Computed values

- RbEuAsS3 (P21/c), neutral Eu vacancy, 24-atom cell: HISS theoretical max. energy gap near E_F 1.820 eV, theoretical occupied-unoccupied gap 0.437 eV, net μ_spin per cell 19 μB, largest on-site spin moment 6.901 μB; vs experiment: undoped RbEuAsS3 (P21/c): band gap = 2.0 eV
- triclinic intermetallic Sr₃In₇Ga₄ (P1̄, No. 2), In-site Hg (HgIn) (5-fold site), 1-in-14 replacement: r2SCAN+SOC D(E) averaged from about 0.4 eV below to about 0.4 eV above E_F 0.345 states/eV per atom
- barite (BaSO₄), (001) slab, slab thickness = 3.6 Å: r2SCAN theoretical direct band gap 5.167 eV
- orthorhombic BiPO₄ (Cmcm, No. 63), (100) slab, slab thickness = 3.5 Å: r2SCAN CBM depth below vacuum 3.89 eV
- CoPt6Ni5 (Cmmm): r2SCAN net spin moment 0.76 μB/atom
- M-YNbO₄, Y-site Ru (RuY), 1-in-4 replacement: HSE06 lattice constant a 6.992 angstrom, lattice parameter b 10.94 angstrom, c lattice constant 5.044 angstrom, average nearest-neighbor distance at the 8-coordinate dopant site 2.318 angstrom, volumetric strain based on volume per atom -1.475 %
- trigonal hafnium niobium tin sulfide (HfNbSn₂S₈) (P3m1, No. 156), Sn-site Bi (BiSn) (site 2 of 2), 1-in-6 replacement: LDA D(E) averaged from about 0.4 eV below to about 0.4 eV above E_F 0.256 states/eV per atom
- rhombohedral sodium lithium rhodium chloride (Na₂LiRhCl₆) (R3, No. 146), neutral Rh on the Na site (RhNa) (site 2 of 2), periodic cell with 30 atoms: r2SCAN+D3(BJ)-ATM net μ_spin per cell 2 μB, largest on-site spin moment 0.788 μB